{"formula": "tetragonal MgLa4Ga intermetallic", "sg": "P4/mmm", "xc": "r2SCAN", "volume [Å³ per atom]": 31}
{"formula": "rhombohedral HgGa4P4Se", "sg": "R3m", "xc": "GW (G₀W₀@r2SCAN)", "calculated band gap [eV]": 1.6}
{"formula": "orthorhombic B4PAsSb2", "sg": "Pmm2", "xc": "rSCAN", "formation energy [eV per atom]": 0.1}
{"formula": "IrGe", "sg": "P4/nmm", "xc": "PBEsol", "volume [Å³ per atom]": 15, "experiment": "IrGe (Pnma): volume 15.37 Å³/atom (diffraction)"}
{"formula": "trigonal CdGe2SeTe2", "sg": "P3m1", "xc": "rVV10", "calculated band gap [eV]": 0.3}
{"formula": "H2HgNCl", "sg": "Pmma", "case": "+1% uniaxial strain along [010], other dimensions held", "xc": "rVV10", "energy relative to the unstrained cell [meV/atom]": 0.223, "uniaxial stress, positive in tension [GPa]": 0.460}
{"formula": "monoclinic NaAgF2 (sodium silver fluoride)", "sg": "P2_1/m", "case": "uniaxial [100] strain of +2%, laterally clamped", "xc": "r2SCAN+D3(BJ)", "remark": "without LO-TO splitting", "highest zone-center phonon frequency [cm⁻¹]": 314}
{"formula": "trigonal Y2O2Se", "sg": "P-3m1", "xc": "WC", "calculated smallest direct gap [eV]": 2.342}
{"formula": "tetragonal Sr2Ir2AlSi (strontium iridium aluminum silicide)", "sg": "P4mm", "case": "ε_biax = -4.5% in the (001) plane, all other strains zero", "xc": "HSE06", "density of states within about 0.2 eV of the Fermi level [states/eV per atom]": 0.506}
{"formula": "BeZn4S3Te2", "sg": "R3m", "case": "+2% biaxial strain in the (10-10) plane, other dimensions held", "xc": "PBEsol", "energy relative to the unstrained cell [meV/atom]": 8.011, "mean in-plane stress, positive in tension [GPa]": 2.845}
{"formula": "ZnTiF6", "sg": "Fm-3m", "xc": "PBEsol", "shear modulus (Hill average) [GPa]": 34.91, "Young's modulus (Hill average) [GPa]": 93.04, "elastic constant C11 [GPa]": 193.6, "elastic constant C12 [GPa]": 42.11, "elastic constant C44 [GPa]": 19.54}
{"formula": "monoclinic Ca2Sn3Al intermetallic", "sg": "Cm", "xc": "r2SCAN", "density of states within about 0.2 eV of the Fermi level [states/eV per atom]": 0.457}